DFT results

[vdW-DF-cx] Ti3ReS5Se3 (space group P3m1), at the lattice parameters of Mo3ReS5Se3: magnetic moment = 0.0 μ_B/atom
[PET-MAD-S 1.6 (machine-learned potential)] Hf2WTiO8 (space group C2/m): G_H = 79.16 GPa, modulus of elasticity (Hill average) = 212.3 GPa, ν_VRH = 0.341, polycrystalline P-wave velocity = 6.233 km s⁻¹, transverse acoustic velocity v_T in polycrystalline form = 3.064 km s⁻¹, Θ_D (elastic) = 450.4 K
[PBE] Hf3MoSi4 (space group Pm): average distance from the Hf site to its 7 nearest neighbors = 2.732 angstrom
[vdW-DF-cx] HfO2 (space group P42/nmc) (remark: without LO-TO splitting): highest optical phonon frequency at Γ = 676 cm^-1 [expt.: HfO2 (monoclinic, P21/c): highest zone-centre phonon 774 cm⁻¹ (highest Raman-active mode, Raman spectroscopy)]
[LDA] ordered Si0.25Ge0.75 (space group P-6m2): lowest q = 0 optical phonon frequency ν_opt (minus sign if imaginary) = 53.38 cm^-1
[PBEsol] PbZn3Se2Te2 (space group Cm): average distance from the Zn site to its 4 nearest neighbors = 2.577 angstrom
[PBEsol] Pb3Zr2TiO9 (space group Pm): length of lattice vector a = 4.217 angstrom, cell parameter along the b axis = 4.051 angstrom, lattice constant c = 12.16 angstrom, theoretical density = 7.958 g/cm³, avg. NN distance r_NN = 2.046 angstrom, conventional unit cell angle β = 91.13 °
[PBE] ordered Ge0.25Si0.75 (space group P-4m2), +3% biaxial strain parallel to (100): lattice constant c = 5.703 angstrom, theoretical density = 2.920 g/cm³, avg. NN distance r_NN = 2.419 angstrom, shortest bond length from Ge to its first coordination sphere = 2.442 angstrom, d_max from Ge to its first coordination shell = 2.477 angstrom, perpendicular strain ε_⊥ along the (100) normal = -1.170 %
[WC] B1 InN: atomic volume = 13 Å³ per atom [expt.: InN (P63mc): volume 15.39 Å³/atom (diffraction)]
[PBEsol] PbZrO2Se (space group P4/mmm), under 10 GPa: lowest q = 0 optical phonon frequency ν_opt (minus sign if imaginary) = -229.8 cm^-1
[EAM (force field)] CoAg2Cu (space group P2/m), +1.6% biaxial strain in the (010) plane: strain energy per atom = 4.940 meV/atom, mean in-plane stress σ_∥ (positive = tensile) = 3.362 GPa
[PBEsol] CdSe (space group Fm-3m): atomic volume = 22 Å³ per atom [expt.: CdSe (P63mc): volume 28.05 Å³/atom (diffraction)]
[PET-OMat-S (machine-learned potential)] 4H-SiC (space group P63mc), -0.8% uniaxial strain along [0001]: atomic volume = 10 Å³ per atom [expt.: unstrained SiC (R3m): volume 10.35 Å³/atom (diffraction)]
[PBE+D3(BJ)] GaSe, 2D slab: ionization potential (IP) = 5.9 eV
[MACE-MPA-0 (machine-learned potential)] HoB2 (space group P6/mmm), +2% biaxial strain parallel to (0001): strain energy per atom = 11.43 meV/atom, mean in-plane stress σ_∥ (positive = tensile) = 7.415 GPa
[EAM (force field)] Ti4CoAl7 (space group Imm2) (remark: without LO-TO splitting): highest optical phonon frequency at Γ = 300 cm^-1
[PBE] AlTaO4 (space group C2/m): length of lattice vector a = 12.28 angstrom, cell parameter along the b axis = 3.819 angstrom, lattice constant c = 6.518 angstrom, theoretical density = 6.199 g/cm³, avg. NN distance r_NN = 1.884 angstrom, conventional unit cell angle β = 107.7 ° [expt.: a = 12.135, b = 3.776, c = 6.449 Å (database entry for the structure in Z. Anorg. Allg. Chem. 596, on the paper's own axes); AlTaO4 (alumotantite, Pbcn): density 7.47 g/cm³]
[r2SCAN] GeTiO4 (space group F-43m), at the lattice parameters of GeSiO4: electron effective mass = 0.71 mₑ
[r2SCAN+rVV10] Nb2O5 (space group I4/mmm): theoretical electronic band gap = 1.4 eV [expt.: Nb2O5 (amorphous): band gap 3.4 eV]
[PBE+D3(BJ)] MoReS3Te (space group P3m1): formation energy = -0.6 eV atom⁻¹
[PBEsol+D3] Cu3Pb (space group P-6m2): N(E) within ~0.2 eV of E_F = 0.407 states/eV per atom
[revPBE+D3(BJ)] SD-Li2PNO2, +1% biaxial strain parallel to (010): electron effective mass = 0.57 mₑ
[PBE] ordered Hf0.5Zr0.5O2 (space group Cmmm): total energy with respect to the C2/m structure = -45.57 meV/atom
[LDA] TiS (space group P63/mmc), +1% [0001] uniaxial strain: N(E) within ~0.2 eV of E_F = 0.544 states/eV per atom, Fermi-surface average of v_F = 2.807 10⁵ m/s, strain energy per atom = 1.038 meV/atom, tension-positive uniaxial stress = 2.691 GPa